{"formula": "chalcopyrite zinc silicon diarsenide", "case": "temperature: 600, bands: hse06, carriers: holes, doping: 19", "xc": "strained cells' levels (r2SCAN, without spin-orbit coupling)", "hole deformation potential Ξh [eV]": 1.7}
{"formula": "orthorhombic HfTiSb", "sg": "Pnma", "xc": "r2SCAN, with independent particles", "thin-film extinction coefficient (k) at λ = 365 nm": 2.34, "n_film(365 nm)": 2.61}
{"formula": "SrAlSi", "sg": "P-6m2", "xc": "r²SCAN", "modulus of rigidity [GPa]": 43, "modulus of elasticity in tension [GPa]": 102}
{"formula": "L12 Ti3Al", "sg": "Pm-3m", "xc": "r²SCAN", "density [g/cm^3]": 4.27, "energy relative to competing phases [meV atom⁻¹]": 28, "N(EF) [per eV per atom]": 0.95, "experiment": "Ti3Al (P63/mmc): density 4.2 g/cm³"}
{"formula": "α-zinc pyrovanadate", "xc": "r²SCAN", "average volume per atom [Å³/atom]": 13, "experiment": "Zn2V2O7 (C2/m): volume 12.71 Å³/atom (diffraction)"}
{"formula": "monoclinic Y2OS2", "sg": "P2_1/c", "xc": "r²SCAN", "net magnetic moment μ [Bohr magnetons per atom]": 0.0}
{"formula": "alpha-cupric iodate", "xc": "r2SCAN+U", "remark": "without scattering by spins", "BTE-calculated LTC along the a axis at 300 K using r2SCAN+U [W m-1 K-1]": 1.82, "b-axis κL at 300 K from the phonon BTE with r2SCAN+U [W m-1 K-1]": 1.18, "r²SCAN+U Boltzmann transport lattice thermal conductivity κ_lat along [001] at 300 K [W m-1 K-1]": 1.73, "lattice thermal conductivity along the most conductive direction at 300 K (BTE, r2SCAN+U) [W m-1 K-1]": 2.17, "average lattice thermal conductivity of the isotopically pure crystal at 300 K (BTE, r2SCAN+U) [W m-1 K-1]": 1.60}
{"formula": "orthorhombic TaNbB (1 1 1) surface", "sg": "Cmcm", "xc": "r2SCAN+rVV10", "work function [eV]": 4.5}